First-principles data

WC-type niobium(III) nitride by RPBE => volume per atom 11.1 A^3/atom [experiment: volume 10.44 Å³/atom (diffraction)]
hexagonal WReS4 (space group P-6m2, no. 187), under 4 GPa pressure by rev-vdW-DF2 => density of states N(E) averaged over approximately EF ± 0.2 eV 0.537 states/eV per atom, highest spin moment of any atom 0.000 Bohr magnetons